In experiments on CdSe (F-43m), the electron mass is 0.119 m_e (film, doped, 10.5 nm, 4.2 K, cyclotron resonance).
Q: What does GLLB-SC give for CdSe (space group F-43m) (on the lattice of CdS)?
A: The effective mass of electrons is 0.11 m0.

Task: estimate the r2SCAN+D3(BJ) result for InGa$_{3}$S$_{4}$ (space group #156) (remark: doubtful).
Answer: effective mass of electrons 0.52 m0

Task: estimate the PBE+D3(BJ) result for CuGaSTe (space group I212121) (remark: doubtful: the gap is so narrow that the bands may be inverted).
Answer: effective mass of electrons 0.05 m0

Task: estimate the PBEsol result for Ga$_{2}$AlSb$_{3}$ (space group #119).
Answer: effective mass of electrons 0.03 m0